Crystal, Symmetry, Case, Theory, Volume [Å³ per atom], experimental value
Ga₂Li₂STe₃, C2, -, r²SCAN+D3(BJ)-ATM, 26.7, -
ZrRuN, P4/nmm, -, DFT-PBEsol, 12.6, -
InLuYO₂, I4mm, -, DFT-PBEsol, 19.5, -
CoAgP, P4/nmm, -, r²SCAN+rVV10, 13.8, -
silver bismuth ditelluride, R3̄m, -, DFT-PBEsol, 28.1, AgBiTe2 (P-3m1): volume 29.89 Å³/atom (diffraction)
MnAg2SnTe4, I-42m, -, MACE-MPA-0 (machine-learned potential), 33.8, -
ScLaN₂, P3m1, -, PET-OMat-S (machine-learned potential), 14.9, -
Au₅AgPt₂, I4/mmm, -2% [110] uniaxial strain, PET-OMAD-S (machine-learned potential), 16.3, -
beta-aluminium titanate, -, +1.2% [010] uniaxial strain, DFT (r2SCAN), 10.2, -
indium antimonate, C2/m, -, SevenNet-l3i5 (machine-learned potential), 14.7, -
BiMgS₂I, C2/m, -, hybrid DFT (HSE06), 25.9, -
beta-KrF2, P42/mnm, at 0.5 GPa, r²SCAN+rVV10, 18.7, -
In₂TeSe, Ima2, -, hybrid DFT (HSE06), 30.9, -
Ga3AsBi2, I-4m2, -, BEEF-vdW, 30.9, -
β-strontium carbodiimide, R3̄m, -, rMS-RPBEl, 18.1, "volume 17.12 Å³/atom (293 K, diffraction)"
AlRh₂Ta, P4/mmm, -, PET-OMat-S (machine-learned potential), 14.7, -